Simulation summary

compound  symmetry  system  functional  remark  result  experiment
Ti2Mo2CN  Pm  -  PBE  -  density 7.043 g/cm³; mean distance to the nearest neighbour 2.087 Å; lattice constant a 4.730 Å; lattice constant b 2.975 Å; lattice constant c 5.256 Å; β of the conventional cell 90.00 °  -
Nb2TaC3  P-3m1  -  PBE  -  density 9.906 g/cm³; mean distance to the nearest neighbour 2.234 Å; lattice constant a 3.168 Å; lattice constant c 7.768 Å; mean distance from the C site to its 6 nearest neighbours 2.241 Å  -
GeSb  Pm-3m  -  r2SCAN  -  density 7.123 g/cm³; mean distance to the nearest neighbour 3.088 Å; lattice constant a 3.565 Å; mean distance from the Ge site to its 8 nearest neighbours 3.088 Å  -
Sn2GeAl5  P3m1  -  r2SCAN  -  density 4.093 g/cm³; mean distance to the nearest neighbour 2.698 Å; lattice constant a 4.184 Å; lattice constant c 11.91 Å; mean distance from the Al site to its 4 nearest neighbours 2.701 Å  -
BiAuS2  P3m1  -  PBE+D3(BJ)  -  density 7.433 g/cm³; mean distance to the nearest neighbour 2.587 Å; lattice constant a 4.189 Å; lattice constant c 6.910 Å; mean distance from the Bi site to its 4 nearest neighbours 2.754 Å  -
PtGeSb2TeSe4  Cm  -  r2SCAN  -  density 6.765 g/cm³; mean distance to the nearest neighbour 2.572 Å; lattice constant a 12.36 Å; lattice constant b 5.886 Å; lattice constant c 8.732 Å; β of the conventional cell 132.5 °  -
GaBAsSb  R3m  -  rev-vdW-DF2  -  density 5.660 g/cm³; mean distance to the nearest neighbour 2.270 Å; lattice constant a 3.319 Å; lattice constant c 25.57 Å; mean distance from the As site to its 3 nearest neighbours 2.029 Å  -
Ga2TeSe  R3m  -  PBE+D3(BJ)  doubtful  density 5.268 g/cm³  -
Sb2Hf2O7  Fd-3m  -  PBEsol  -  density 8.093 g/cm³; mean distance to the nearest neighbour 2.127 Å; lattice constant a 10.54 Å; mean distance from the Hf site to its 6 nearest neighbours 2.069 Å  -
Heusler Co2MnSi  -  -  PBE  -  density 7.492 g/cm³; mean distance to the nearest neighbour 2.436 Å; lattice constant a 5.626 Å; mean distance from the Si site to its 8 nearest neighbours 2.436 Å  a = 5.62 Å (diffraction)
NbW2TiO8  Pmmm  -  PBE  -  density 7.731 g/cm³; mean distance to the nearest neighbour 1.990 Å; lattice constant a 2.831 Å; lattice constant b 6.894 Å; lattice constant c 7.005 Å; mean distance from the W site to its 6 nearest neighbours 2.019 Å  -
LiCsO  P63/mmc  -  LDA  -  density 5.354 g/cm³; mean distance to the nearest neighbour 2.361 Å; lattice constant a 3.496 Å; lattice constant c 9.134 Å; mean distance from the Cs site to its 12 nearest neighbours 3.048 Å  -
Pt7Li  Fm-3m  +1.6% uniaxial strain along [110]  r2SCAN  -  density 19.12 g/cm³; mean distance to the nearest neighbour 2.750 Å; shortest distance from Li to its first shell of neighbours 2.750 Å; longest distance from Li to its first shell of neighbours 2.802 Å; mean transverse strain -0.546 %  -
Bi2AlIn  P3m1  -  PBEsol  -  density 6.662 g/cm³; mean distance to the nearest neighbour 2.794 Å; lattice constant a 4.608 Å; lattice constant c 7.588 Å; mean distance from the Al site to its 4 nearest neighbours 2.783 Å  -
IrNb3Si4  Pm  -  PBEsol  -  density 8.208 g/cm³; mean distance to the nearest neighbour 2.485 Å; lattice constant a 4.894 Å; lattice constant b 3.818 Å; lattice constant c 6.325 Å; β of the conventional cell 93.05 °  -
HfZrSiTa  Pm  -  r2SCAN  -  density 10.36 g/cm³; mean distance to the nearest neighbour 2.685 Å; lattice constant a 4.969 Å; lattice constant b 3.601 Å; lattice constant c 8.637 Å; β of the conventional cell 96.72 °  -